Simulation summary

Compound  Space group  System  Method  Remark  Result  observed
orthorhombic uranium molybdenum oxide (UMoO5)  Pcca  point defect V_O^×, in the oxygen-rich limit  r²SCAN+U  -  defect formation enthalpy ΔHf 2.8 eV  -
β-zirconium oxide phosphate  -  -  DD-RSH-CAM with spin-orbit coupling  -  calculated band-gap energy 8.1 eV  -
monoclinic magnesium cadmium sulfide (Mg5CdS6)  C2/m  -  r²SCAN+rVV10  -  volume 18 Å³/atom  -
rhombohedral manganese tungsten oxide (Mn3WO6)  R3  -  r²SCAN+U+rVV10  -  modulus of rigidity (G) 55 GPa; modulus of elasticity 147 GPa  -
rhombohedral lutetium magnesium chromium sulfide (LuMg2Cr3S8)  R-3m  -  hybrid DFT (HSE06)  -  calculated smallest direct gap 2.77 eV  -
cubic titanium tantalum carbide (TiTa3C4)  Pm-3m  (100)-oriented surface  DFT (r2SCAN)  -  surface energy σ 1.7 J/m²  -
orthorhombic ordered Mg0.75Zn0.25S  Pmn2_1  -  a fit to the RPA's screening (on r²SCAN's bands)  -  inverse screening length 1.21 Å⁻¹  -
Mg3Rh3Ga  Cmmm  -  DFT (r2SCAN)  -  total magnetic moment per atom 0.0 μ_B/atom  -
orthorhombic manganese germanide (Mn5Ge)  Cmmm  -  DFT (r2SCAN)  -  volume 15 Å³/atom  -
orthorhombic scandium iridium silicide (Sc3IrSi3)  Pnma  (001)-oriented surface  DFT (r2SCAN)  -  work function 3.5 eV  -
cubic Laves phase SrPd2  -  -  DFT (r2SCAN)  -  total magnetic moment per atom 0.0 μ_B/atom  -
Hf3InN  Cmcm  dilute Cr solute  DFT (PBEsol)  -  enthalpy of solution of Cr 0.88 eV; dissolution energy of chromium at saturation 1.00 eV; Cr impurity relaxation volume Ω_rel -7.0 Å³  -
tetragonal ordered AgCd0.5Zn0.5  P4/mmm  -  DFT (r2SCAN)  -  total magnetic moment per atom 0.0 μ_B/atom  -
Li2ZnSe2  P3m1  -  r²SCAN+rVV10  -  heat of formation -1.1 eV per atom  -
Ba4Sn3O10  I4/mmm  no spin  DFT (r2SCAN)  -  mass per unit volume 6.91 g cm⁻³; energy of cohesion 5.25 eV per atom  -
monoclinic MnGe2Se4(100) surface  C2/m  -  r²SCAN+rVV10  -  E_vac − E_VBM 5.0 eV  -
triclinic Ga7AlSi8O28  P1  -  hybrid DFT (HSE06)  -  calculated band-gap energy 5.9 eV  -
K2PdF4  C2/m  -  r²SCAN+rVV10  -  total magnetic moment per atom 0.0 μ_B/atom  -
monoclinic praseodymium tantalum oxide (PrTa3O9)  P2_1/m  -  DFT (r2SCAN)  -  volume 13 Å³/atom  volume = 12.88 Å³/atom (diffraction)
hexagonal lanthanum  P6_3/mmc  spin-restricted  DFT (r2SCAN)  -  heat of formation 0.0 eV per atom  -
TbAg8Al4  I4/mmm  neutral Al vacancy, Al-rich  DFT (r2SCAN)  -  defect formation enthalpy ΔHf 1.2 eV  -
monoclinic magnesium titanium oxide (Mg5Ti13O30)  Pm  -  DFT (r2SCAN)  the magnetic order is undecided  site magnetic moment (max.) 0.44 μB; magnetization 0.04 T; magnitude of the spin polarisation of the Fermi-level density of states 85 %  -
orthorhombic thallium calcium chloride  Pnma  -  r²SCAN+rVV10  -  total magnetic moment per atom 0.0 μ_B/atom  -
monoclinic silver arsenide (AgAs2)  C2/c  -  DFT (r2SCAN)  -  bulk modulus B 59 GPa  -
Er8Mn3Mo5O28  C2  -  r²SCAN+U  4f levels left out  calculated band-gap energy 0.8 eV  -
Heusler Cu2ZrAl(111) surface  -  -  DFT (r2SCAN)  -  surface energy σ 1.9 J/m²  -
LuScO2  R-3m  -  r²SCAN+rVV10  -  mass per unit volume 6.65 g cm⁻³; energy above the lowest-energy combination of other phases 85 meV per atom; energy of cohesion 6.81 eV per atom; electronic density of states at the Fermi level N(EF) 0.17 per eV per atom  -
Mg7MnSc16O32  P-43m  -  r²SCAN0  -  calculated band-gap energy 6.0 eV  -
hexagonal strontium hafnium nitride (SrHf3N4)  P6_3/mmc  -  DFT (r2SCAN)  -  bulk modulus B 213 GPa  -
rhombohedral sodium praseodymium selenide (NaPrSe2)  R-3m  point defect He_i  DFT (r2SCAN)  4f moments left out  binding energy Eb of one inserted He atom -0.75 eV; volume occupied by a single inserted He atom 12.3 Å³; difference in total cell magnetic moment (with minus without one interstitial He atom) 0.00 μB  -
V3C2  Cmcm  (023) surface  r²SCAN+rVV10  -  work function 4.6 eV  -
triclinic PbMg7Sb8F40  P1  -  DFT (r2SCAN)  -  volume 14 Å³/atom  -